Compound, Space group, Case, Theory, Remark, Formation enthalpy [eV atom⁻¹], experiment
ordered HgSe₀.₅Te₀.₅, No. 26, -, PBE+D4, doubtful: it includes the strain energy of another functional's geometry, -0.10, -
geikielite (MgTiO₃), No. 148, -, DFT-r2SCAN, doubtful: it includes the strain energy of another functional's geometry, -3.22, "formation enthalpy = -1570 kJ/mol (298 K, Kubaschewski's thermochemical tables)"
HgGeBr₃Cl₃, -, ultrathin sheet, DFT-PBEsol, -, -0.70, -
HfZrTi2O8, I-4, -, DFT (LDA), doubtful: it includes the strain energy of another functional's geometry, -3.64, -
hexagonal Fe₂P, -, -, PET-OMat-S (machine-learned potential), -, -0.48, formation enthalpy = -39 kcal/mol (298 K)
TaNb₂W₃C₅, No. 8, -, DFT-r2SCAN, doubtful: it includes the strain energy of another functional's geometry, -0.32, -
GeBi₂Se₄, No. 160, -, rev-vdW-DF2, -, -0.32, -
OsRu3GeSn3, P1, -, DFT-PBE, -, 0.19, -